First-principles data

Compound; Space group; Theory; Remark; Result; measured
Na₃NpZr₂S₆; C2/m; DFT-r2SCAN; -; "mean Na Bader volume 9.0 Å^3; mean Np Bader volume 20.4 Å^3; mean Zr Bader volume 13.7 Å^3; mean S Bader volume 29.7 Å^3"; -
Ba₂CeFe₂O₆; R-3m; DFT-HSE06; -; calculated minimum direct band gap 2.48 eV; -
LiTlNpCl₆; P-31c; r2SCAN+rVV10; -; total magnetic moment per atom 0.33 μ_B/atom; -
Ag₃Ga₂Sn₂; P-1; DFT-r2SCAN; -; "intraband plasma frequency 6.50 eV; rms electron group velocity at E_F 10.1 ×10⁵ m/s; interconnect figure of merit ρλ 12.4 ×10⁻¹⁶ Ω m²; minimum plasma frequency 5.05 eV; largest principal plasma frequency 7.33 eV; product of resistivity and electron mean free path along the most favourable axis 10.4 ×10⁻¹⁶ Ω m²"; -
RbCaLaBr6; P-31c; r2SCAN+rVV10; -; "minimum Ca–Br interatomic distance 2.89 angstrom; minimum La–Br interatomic distance 2.94 angstrom; minimum Rb–Br interatomic distance 3.39 angstrom"; -
Ag3Sn4; C2/m; DFT-r2SCAN; -; "nearest-neighbour spacing d(Ag–Ag) 2.77 angstrom; minimum Ag–Sn interatomic distance 2.83 angstrom"; -
HfPt2Cu; I4/mmm; DFT-r2SCAN; -; "minimum Hf–Pt interatomic distance 2.78 angstrom; minimum Pt–Cu interatomic distance 2.78 angstrom"; -
V2MoSi; Ama2; DFT-r2SCAN; metallic, and in good metals electrons carry most of the heat; "K/G 1.75; compressional wave velocity 7.57 km s⁻¹; transverse elastic wave velocity v_t 4.31 km s⁻¹; v_m 4.79 km s⁻¹; Debye temperature θ_D 602 K; minimum lattice thermal conductivity 1.6 W/m-K"; -
Hf4IrAg; P4/mmm; DFT-r2SCAN; -; "mean Bader charge on hafnium atoms 0.76 e; mean Bader charge on iridium atoms -1.91 e; mean Bader charge on silver atoms -1.15 e"; -
Bi₄Al₇CrO₁₈; P2; r2SCAN+U; -; "minimum Al–O interatomic distance 1.74 angstrom; minimum Cr–O interatomic distance 1.95 angstrom; minimum Bi–O interatomic distance 2.15 angstrom"; -
CaFeB₄; Cmmm; DFT-r2SCAN; -; "nearest-neighbour spacing d(B–B) 1.69 angstrom; minimum Fe–B interatomic distance 2.21 angstrom; minimum Ca–B interatomic distance 2.58 angstrom"; -
SrSnO3; Cmcm; DFT-HSE06; -; calculated energy band gap 4.13 eV; SrSnO3 (Pnma): band gap 3.9 eV (powder, 295 K, UV-Vis-NIR reflectance)
Sr₃Au₇Ge₄; Imm2; DFT-r2SCAN; -; "occupation n_5d per Au atom 9.7; occupied Au 5d band centre relative to E_F -4.70 eV; occupation n_4s per Ge atom 1.6; occupied Ge 4s band centre relative to E_F -8.53 eV; occupation n_4p per Ge atom 3.2; occupied Ge 4p band centre relative to E_F -3.19 eV"; -
PrMg; Pm-3m; DFT-r2SCAN; -; "interband imaginary permittivity ε″ at 3 eV 9.8; interband imaginary permittivity ε″ at 5 eV 6.4"; -
Lu₂CTe; P6₃/mmc; DFT-r2SCAN; -; ΔH_f -1.06 eV per atom; -
C₆H₅Ag₂ClO₅S; P2₁/c; r2SCAN+rVV10; -; ΔH_f -0.46 eV per atom; -